DFT results

Ag8Al3 [C2/m] was studied in PBEsol, where its mean atomic volume equals 16.2 Å3/atom.
orthorhombic BaS3 [Aea2] was studied in LDA, where its mean atomic volume equals 26.1 Å3/atom. When BaS3 (P21212) is measured, the volume is 24.16 Å³/atom (diffraction).